formula; symmetry; system; observed; method; remark; result
Sn2Ge2Se2TeS; #6; 1 + 1 superlattice; -; rVV10; -; E_form -0.3 eV atom⁻¹
TaNbCN; #156; 3 + 3 superlattice; -; LDA; -; electronic DOS in a window of about ±0.4 eV centered on the Fermi energy 0.468 states/eV per atom
GeC; -; sheet, two layers, turned 180°, C over a hollow; -; HSE; -; E_vac − E_VBM 5.4 eV
BiAsSe2Te; -; sheet, two layers, parallel, Te over Bi; -; LDA; doubtful; CBM depth below vacuum 5.4 eV
L12 Ni3Fe; Pm-3m; -; volume = 11.14 Å³/atom (diffraction); GGA-PBE; -; atomic volume 11 Å³/atom
fcc cobalt; -; -; volume = 11.13 Å³/atom (diffraction); PET-OMat-S (machine-learned potential); -; atomic volume 11 Å³/atom
ZrTaMo; #65; 1 + 1 superlattice; -; EAM (force field); -; atomic volume 18 Å³/atom
HfZrCN; #156; 3 + 3 superlattice; -; GGA-PBEsol; doubtful: it includes the strain energy of another functional's geometry; E_form -1.3 eV atom⁻¹